DFT results

monoclinic FeMo(SO₄)₃ (space group P2₁/c, No. 14) was studied in DFT (r2SCAN) (remark: the magnetic order is undecided), where its magnetic moment equals 0.1 μB per atom.

monoclinic PbSn₂IF₅ (space group Cm, No. 8) was studied in optB86b-vdW, where its magnetic moment equals 0.0 μB per atom.

cubic Li₂AuSb (space group F4̄3m, No. 216) was studied in DFT (r2SCAN), where its magnetic moment equals 0.0 μB per atom.

orthorhombic CsCuAu₂Te₂ (space group Cccm, No. 66) was studied in DFT (r2SCAN), where its magnetic moment equals 0.0 μB per atom.

Within DFT (r2SCAN), KB3H3 (space group Fm-3m) is found to have a magnetic moment of 0.0 μB per atom.

monoclinic Pd₂HgSb₂ (space group P2₁/m, No. 11) was studied in r2SCAN+rVV10, where its magnetic moment equals 0.0 μB per atom.

Within r2SCAN+D4, SiI2 (space group P-1) is found to have a magnetic moment of 0.0 μB per atom.

Within r2SCAN+D4, orthorhombic (CO₂)(C₃N₃Cl₃) (space group Imm2, No. 44) is found to have a magnetic moment of 0.0 μB per atom.

tetragonal Ca₅Ge (space group I4/mcm, No. 140) was studied in DFT (PBE), where its magnetic moment equals 0.0 μB per atom.

tetragonal YThFe₄Ge₄ (space group P4/mmm, No. 123) was studied in DFT (PBEsol), where its magnetic moment equals 0.0 μB per atom.

rhombohedral La₂NiRuO₆ (space group R3̄, No. 148) was studied in DFT (r2SCAN), where its magnetic moment equals 0.0 μB per atom.

tetragonal Ba₂PdO₂Br₂ (space group I4/mmm, No. 139) was studied in DFT (PBE), where its magnetic moment equals 0.0 μB per atom.

Within r2SCANh, rhombohedral NaY₂NbO₆ (space group R3, No. 146) is found to have a magnetic moment of 0.0 μB per atom.

Within DFT (r2SCAN), tetragonal Cu₂FeHfS₄ (space group P4̄m2, No. 115) (remark: the magnetic order is undecided) is found to have a magnetic moment of 0.0 μB per atom.

Within DFT (r2SCAN), Li2Ni3F12 (space group Cmm2) is found to have a magnetic moment of 0.0 μB per atom.

Within DFT (r2SCAN), rhombohedral GdNi₃ (space group R3̄m, No. 166) is found to have a magnetic moment of 1.6 μB per atom. Experiment gives it a saturation moment per atom of 1.637 μB.

monoclinic K₃Cu₈S₈ (space group C2/m, No. 12) was studied in r2SCAN+rVV10, where its magnetic moment equals 0.0 μB per atom.

tetragonal RaZn₂Si₂ (space group I4/mmm, No. 139) was studied in DFT (PBE), where its magnetic moment equals 0.0 μB per atom.

Within r2SCAN+rVV10, Cd3PI3 (space group Pm) is found to have a magnetic moment of 0.0 μB per atom.

tetragonal Cd₃Mn₂Te₅ (space group I4̄m2, No. 119) was studied in r2SCAN+rVV10, where its magnetic moment equals 0.0 μB per atom.

monoclinic CoMn₂F₆ (space group C2/c, No. 15) was studied in r2SCAN+U, where its magnetic moment equals 0.8 μB per atom.

Na2HgSn (space group F-43m) was studied in DFT (r2SCAN), where its magnetic moment equals 0.0 μB per atom.

Within r2SCAN+rVV10, monoclinic Li₅GeN₃ (space group C2/m, No. 12) is found to have a magnetic moment of 0.0 μB per atom.

Within DFT (r2SCAN), trigonal Na₂IrC₂ (space group P3̄m1, No. 164) is found to have a magnetic moment of 0.0 μB per atom.

monoclinic Fe₂V₂O₇ (space group C2/m, No. 12) was studied in DFT (r2SCAN), where its magnetic moment equals 0.7 μB per atom.

Within r2SCAN+U, triclinic Fe₃TiO₆ (space group P1, No. 1) is found to have a magnetic moment of 0.5 μB per atom.

Within r2SCAN+U, GaVO3 (space group R3c) is found to have a magnetic moment of 0.4 μB per atom.

tetragonal Tl₂EuF₈ (space group I4/mmm, No. 139) was studied in r2SCAN+rVV10 (remark: the magnetic order is undecided), where its magnetic moment equals 0.6 μB per atom.

Within r2SCAN+U, Ca2AlVO5 (space group Cm) is found to have a magnetic moment of 0.0 μB per atom.

orthorhombic LuCoB₄ (space group Cmcm, No. 63) was studied in DFT (r2SCAN), where its magnetic moment equals 0.0 μB per atom.

tetragonal LuSi₂ (space group I4₁/amd, No. 141) was studied in DFT (PBE), where its magnetic moment equals 0.0 μB per atom.

Within DFT (r2SCAN), tetragonal HfZrNi₄Si₄ (space group P4/mmm, No. 123) is found to have a magnetic moment of 0.0 μB per atom.